Simulation summary

- SiO$_{2}$ (Cmc2$_{1}$), neutral O-site vacancy (site 1 of 5), calculated in a cell of 24 atoms: r2SCAN calculated widest gap near the Fermi level 5.885 eV, calculated gap between filled and empty levels 5.885 eV; vs lab value: undoped SiO2 (phase not stated): band gap 9.0 eV (300 K)
- Rb$_{6}$Ag$_{3}$Cr$_{3}$SeCl$_{17}$ (P1): PBEsol (remark: doubtful) calculated widest gap near the Fermi level 0.388 eV
- AgGaBr$_{2}$I$_{2}$ (P1), neutral Ga-on-Br antisite (site 1 of 2), calculated in a cell of 30 atoms: HSE06 calculated widest gap near the Fermi level 2.694 eV, calculated gap between filled and empty levels 2.694 eV
- Sr$_{4}$RuGaO$_{8}$ (Cmmm), neutral Ga interstitial, calculated in a cell of 28 atoms: HSE06 (remark: not the ground state; doubtful: the run may have ended in a false, metastable or unconverged electronic or spin state) calculated widest gap near the Fermi level 0.904 eV, calculated gap between filled and empty levels 0.000 eV, largest spin moment on one atom 0.962 μB
- Eu3B2O6 (R-3c): r2SCANh calculated widest gap near the Fermi level 1.696 eV, calculated gap between filled and empty levels 1.696 eV, largest spin moment on one atom 6.822 μB
- Ag$_{2}$SbBS$_{4}$ (Pmn2$_{1}$): r2SCAN50 calculated widest gap near the Fermi level 4.045 eV, calculated gap between filled and empty levels 4.045 eV
- Li$_{2}$MnBr$_{5}$ (Cm), Ge atom occupying a Mn lattice site, 1 out of 4: r2SCAN (remark: doubtful: the moment doesn't fit the electron count, so bands are partly filled on this k-mesh) calculated widest gap near the Fermi level 1.390 eV, calculated gap between filled and empty levels 0.000 eV
- ZnSiPAs (I2$_{1}$2$_{1}$2$_{1}$), Bi atom occupying a P lattice site, 1 out of 8: r2SCAN calculated widest gap near the Fermi level 1.256 eV, calculated gap between filled and empty levels 1.256 eV
- AgP$_{2}$BiS$_{6}$ (P$\bar{1}$), As atom occupying a S lattice site (site 2 of 6), 1 out of 24: HSE06 (remark: doubtful) calculated widest gap near the Fermi level 1.248 eV; vs lab value: undoped AgP2BiS6 (P-1): band gap 1.7 eV (powder, 295 K, diffuse reflectance)
- wollastonite-type CaGeO$_{3}$, Te atom occupying a Ge lattice site (site 2 of 3), 1 out of 6: HSE06 calculated widest gap near the Fermi level 4.447 eV, calculated gap between filled and empty levels 4.447 eV
- MgCdZn$_{4}$O$_{6}$ (P3), neutral Cd-on-Zn antisite (site 2 of 2), calculated in a cell of 36 atoms: evGW0@r2SCAN calculated widest gap near the Fermi level 2.115 eV, calculated gap between filled and empty levels 2.115 eV
- InAl$_{3}$As$_{4}$ (P$\bar{4}$m2), Ge atom occupying an As lattice site (site 1 of 5), 12.5% Ge doping: mTASK (remark: doubtful) calculated widest gap near the Fermi level 0.875 eV